Calculated properties

YN, (001) film, about 7 Å thick; HSE03; valence band maximum below the vacuum level: 3.62 eV
monoclinic BiSbTe3 [C2/m], nanosheet, 1-layer; PBE0@PBE; valence band maximum below the vacuum level: 5.63 eV
ordered Ga0.5Al0.5N, (11-20) slab, ca. 8 Å thick, outermost aluminum exchanged for scandium; DFT-LDA; valence band maximum below the vacuum level: 4.79 eV
Na3PS4, (001) slab, approximately 14 Å thick, indexed in the ordered unit cell, with O on the outermost S sites; WC; valence band maximum below the vacuum level: 4.83 eV
α-PbO [P4/nmm], sheet, 1 layer; rev-vdW-DF2; valence band maximum below the vacuum level: 4.83 eV
CaFCl [P63/mmc], (11-20) surface, 7.9 Å film; GGA-PBE; valence band maximum below the vacuum level: 7.05 eV
argutite (GeO2), (100) face, 8.9 Å thick layer; r²SCAN; valence band maximum below the vacuum level: 8.84 eV
orthorhombic HfGeTe4(110) surface [Cmc21], 3.8 Å thick layer; GGA-PBEsol; valence band maximum below the vacuum level: 5.07 eV
cubic KF(001) surface [Fm-3m], 16.3 Å thick layer; r²SCAN; valence band maximum below the vacuum level: 6.34 eV [lab value: KF (Fm-3m): ionisation energy = 10.44 eV (photoelectric threshold)]
InSb, (110) slab, thickness t ≈ 9 Å; GGA-PBE; valence band maximum below the vacuum level: 4.57 eV
trigonal ordered Cd0.5Zn0.5S(11-20) surface [P3m1], 3.9 Å thick layer; HSE06@PBE; valence band maximum below the vacuum level: 6.91 eV
SnSiO4 [P-421m], (001) surface, 11.9 Å film; r2SCAN+D3(BJ)-ATM; valence band maximum below the vacuum level: 5.41 eV
monoclinic ordered Sc0.5Al0.5N(010) surface [C2/m], 7.6 Å thick layer; BLYP; valence band maximum below the vacuum level: 3.31 eV
orthorhombic In3PAs2(010) surface [Imm2], 19.2 Å thick layer; HSE; valence band maximum below the vacuum level: 5.28 eV
rhombohedral PbSiGe2(11-20) surface [R3m], 4.2 Å thick layer; GGA-PBEsol; valence band maximum below the vacuum level: 4.71 eV
monoclinic ordered GeS0.5Se0.5 [P21/m], nanosheet, 2-layer-thick film; rev-vdW-DF2; valence band maximum below the vacuum level: 4.84 eV [lab value: GeS0.5Se0.5 (alloy, Pnma): ionisation energy = 5.6 eV (XPS)]
trigonal ordered CdSe0.5Te0.5(11-20) surface [P3m1], 6.7 Å thick layer; DFT-LDA; valence band maximum below the vacuum level: 5.72 eV
BiSb3Te6, nanosheet; HSE; valence band maximum below the vacuum level: 5.27 eV
ordered GaTe0.5S0.5, nanosheet; r²SCAN (remark: doubtful); valence band maximum below the vacuum level: 5.72 eV
AlBNP [Cm], (010) surface, 6.1 Å film; PBE+D3(BJ); valence band maximum below the vacuum level: 4.95 eV
1T-SnSe2 [P-3m1], nanosheet, 3-layer-thick film; r2SCAN+rVV10; valence band maximum below the vacuum level: 6.24 eV
orthorhombic ordered InP0.5As0.5(100) surface [Pmn21], 4.3 Å thick layer; GGA-PBEsol; valence band maximum below the vacuum level: 5.25 eV
orthorhombic ordered W0.5Mo0.5Se2 [Pmma], nanosheet, 1-layer; r2SCAN+rVV10; valence band maximum below the vacuum level: 5.47 eV
SnGe [F-43m], (110) surface, 11.0 Å film, hydrogen-capped; r²SCAN; valence band maximum below the vacuum level: 4.62 eV